Computed values

tetragonal In₂AgSn (space group P4/mmm)
functional: PBE
density of states within about 0.2 eV of the Fermi energy: 0.431 states/eV per atom
⟨vF⟩: 7.960 10⁵ m/s

tetragonal GeSc₂Te₄ (space group I4̄m2)
functional: PBE0
calculated bandgap energy: 1.39 eV

monoclinic ordered TiGe₀.₂₅Si₁.₇₅ (space group C2), [001] axis strained by +3%, remaining dimensions unchanged
functional: r2SCAN
strain energy per atom: 11.15 meV atom⁻¹
tension-positive uniaxial stress: 8.389 GPa

orthorhombic IrRu₃O₈ (space group Cmmm)
functional: SCAN
remark: doubtful: it includes the strain energy of another functional's geometry
formation energy from the elements: -1.16 eV per atom

Cd4SSeTe2 (space group Pm)
functional: rev-vdW-DF2
volume per atom: 25.1 Å3/atom

HfZr3O8 (space group C2/m), at 8 GPa
functional: LDA
volume per atom: 10.2 Å3/atom

Mo2ReS5Se, sheet
functional: LDA
remark: doubtful
vacuum work function: 4.16 eV

monoclinic NaLiAs₂Se₄ (space group Cm), [010] axis strained by +2%, remaining dimensions unchanged
functional: PBEsol
strain energy per atom: 2.407 meV atom⁻¹
tension-positive uniaxial stress: 1.826 GPa

skutterudite IrSb₃
functional: PBEsol
volume per atom: 24.9 Å3/atom
lab value: volume 24.76 Å³/atom (diffraction)

monoclinic VTaC₂ (space group P2/m)
functional: PBE
volume per atom: 10.2 Å3/atom

orthorhombic Pb₂BiTaO₆ (space group Amm2), biaxially strained by -3% in the (100) plane
functional: PET-OMat-S (machine-learned potential)
volume per atom: 17.2 Å3/atom

rhombohedral Zn₂GaAl₃O₈ (space group R3̄m), cell parameters taken from Zn₂InAl₃O₈
functional: WC
remark: doubtful
hole effective mass mh* harmonically averaged over directions: 0.783 m_e

rhombohedral CaAg₄PSb (space group R3m)
functional: PET-MAD-S 1.6 (machine-learned potential)
volume per atom: 20.7 Å3/atom

monoclinic TaVSe₅ (space group Pm)
functional: GW (G0W0 from PBE)
calculated minimum vertical band gap: 1.082 eV

monoclinic AlB₂N₃ (space group C2/m)
functional: rev-vdW-DF2
effective mass of electrons: 0.64 m_e

monoclinic HfSiO₄ (space group P2)
functional: HSE06@PBE
calculated bandgap energy: 6.48 eV
lab value: HfSiO4 (amorphous): band gap 6.0 eV

Zn2Si2C3 (space group R3m)
functional: PBEsol
formation energy from the elements: 0.44 eV per atom

orthorhombic Ca₂CuO₃ (space group Immm)
functional: rSCAN
density of states within about 0.2 eV of the Fermi energy: 0.112 states/eV per atom

tetragonal BaCaHf₂O₆ (space group P4/mmm)
functional: HSEsol
calculated minimum vertical band gap: 5.444 eV

monoclinic WO3 (space group P21/c), +1.6% uniaxial strain along [001], other dimensions held
functional: SevenNet-0 (machine-learned potential)
strain energy per atom: 1.904 meV atom⁻¹
tension-positive uniaxial stress: 2.582 GPa

monoclinic La₂GeSiO₇ (space group Cm)
functional: PBEsol0
calculated bandgap energy: 6.56 eV

ZrSnS₄, two-dimensional structure, -0.5% in-plane biaxial strain
functional: PBE
average nearest-neighbor distance: 2.570 Å
distance between the outermost atomic planes: 2.949 Å
shortest S–X distance (X in the first shell): 2.565 Å
maximum first-shell S–neighbour separation r_max: 2.648 Å

ordered GaSe₀.₅S₀.₅, two-dimensional structure, +4% in-plane biaxial strain
functional: PBE
average nearest-neighbor distance: 2.471 Å
distance between the outermost atomic planes: 4.612 Å
shortest Se–X distance (X in the first shell): 2.518 Å
maximum first-shell Se–neighbour separation r_max: 2.518 Å

Zn2HfSnO6 (space group R3)
functional: SevenNet-l3i5+D3(BJ) (machine-learned potential)
volume per atom: 11.6 Å3/atom